Benchmark for C6H2O2N2Cl2 (P-1)

### Volume
| source | value | notes |
|---|---|---|
| measured | 13.42 Å³/atom | 173 K, diffraction |
| r²SCAN+rVV10 | 12.89 Å³/atom | calculated |